| Compound | Space group | System | Functional | Remark | Result | experimental value |
|---|---|---|---|---|---|---|
| I2Pb | - | atomically thin sheet | vdW-DF-cx | - | mean 2D Young's modulus 14.50 N/m | - |
| O3-CoLiO2 | - | - | RPBE | - | average volume per atom 8.5 Å^3/atom | volume 8.04 Å³/atom (298 K, diffraction) |
| 1T-Se2Ti | P-3m1, trigonal | P = 1 GPa | LDA | - | calculated energy gap 0.00 eV | Se2Ti (1T, normal state (1x1x1), P-3m1) at ambient pressure: band gap 0.07 eV (300 K, earlier equilibrium experiments) |
| half-Heusler HfPdSn | F-43m | - | r²SCAN | - | average volume per atom 21.0 Å^3/atom | volume 20.83 Å³/atom (diffraction) |
| ordered Sc0.5Al0.5N | P4/mmm, tetragonal | under biaxial strain of -1% in the (110) plane | GGA-PBE | doubtful | relative permittivity εr (electronic contribution, averaged over directions) 9.281 | - |
| ordered Si2.5Ge0.5C2 | R3m, rhombohedral | - | r²SCAN | - | electronic density of states near the Fermi level (within about 0.2 eV) 0.174 states/eV per atom | - |
| ordered Hf0.5Zr0.5Se2 | - | atomically thin sheet, isotropic in-plane strain of +2% | GGA-PBE | doubtful | conduction-band effective mass 0.34 m₀ | - |
| AgNa2O4Sb | P-6m2, hexagonal | - | SevenNet-0 (machine-learned potential) | - | softest optical mode frequency at q = 0 (negative if unstable) 18.08 cm-1 | - |
| rock-salt INa | - | - | PBE+D3(BJ) | - | relative permittivity εr (electronic contribution, averaged over directions) 3.464; zero-frequency electronic refractive index (directional average) 1.861; signed birefringence (nε − nω) 0.000 | electronic permittivity 2.93 (square of refractive index), refractive index 1.7745 (at 589 nm, 298 K) |
| ReSSe | R3m, rhombohedral | - | rev-vdW-DF2 | - | bulk modulus B0 48 GPa | - |
| BaF6Pt | R-3, rhombohedral | - | GGA-PBEsol | - | calculated energy gap 2.53 eV | - |
| Al4Co3 | C2/m, monoclinic | - | GGA-PBE | - | average volume per atom 14.2 Å^3/atom | - |
| AsGa3NP | Cm, monoclinic | under biaxial strain of +1% in the (001) plane | GGA-PBEsol | - | average volume per atom 17.7 Å^3/atom | - |
| BiSbTe3 | R3m, rhombohedral | ε_[11-20] = +0.75%, uniaxial | PBE+D3(BJ) | - | E_strained − E_unstrained 0.290 meV/atom; uniaxial stress (tension positive) 0.366 GPa | - |
| HfN3Zr2 | P-3m1, trigonal | - | MACE-MPA-0 (machine-learned potential) | - | elastic stiffness constant C44 152.1 GPa; Voigt-Reuss-Hill Poisson ratio ν_VRH 0.286; speed of sound (longitudinal, polycrystalline) 6.822 km/s; S-wave velocity of the polycrystalline material 3.737 km/s; θD from elastic constants 541.1 K | - |
| ordered In0.4Ga0.6As | R3m, rhombohedral | under biaxial strain of +1% in the (0001) plane | PET-OMat-S (machine-learned potential) | - | E_strained − E_unstrained 1.842 meV/atom; direction-averaged in-plane stress σip (positive for tension) 1.110 GPa | - |
| ordered Sc0.5Ga0.5N | Pmmn, orthorhombic | - | PW91 | doubtful: it includes the strain energy of another functional's geometry | heat of formation -1.21 eV/atom | - |
| Ag3Sn2Zn3 | Pm, monoclinic | under biaxial strain of +1% in the (010) plane | r²SCAN | doubtful: the cell may not be fully relaxed | shortest Sn nearest-neighbour distance 2.915 Å; largest Sn–ligand distance in the first coordination shell 3.306 Å | - |
| V10RuPd4 | P42/mnm | - | GGA-PBE | - | average volume per atom 14.1 Å^3/atom | - |
| GeN4Si2 | P21/m, monoclinic | ε_[010] = -2%, uniaxial | HSE06@PBE | - | calculated smallest valence-to-conduction band gap at the same k-point 5.398 eV | - |
| CCo3Li | Pm-3m, cubic | - | GGA-PBEsol | doubtful: it includes the strain energy of another functional's geometry | heat of formation 0.07 eV/atom | - |
| CGeSi2 | P-4m2, tetragonal | - | GGA-PBEsol | - | average volume per atom 14.9 Å^3/atom | - |
| HfSi4CGe4 | R3m | at 2.5 GPa | AM05 | - | calculated energy gap 0.00 eV | - |
| N2WZr | P-3m1, trigonal | - | PET-OMat-S (machine-learned potential) | - | softest optical mode frequency at q = 0 (negative if unstable) 131.4 cm-1 | - |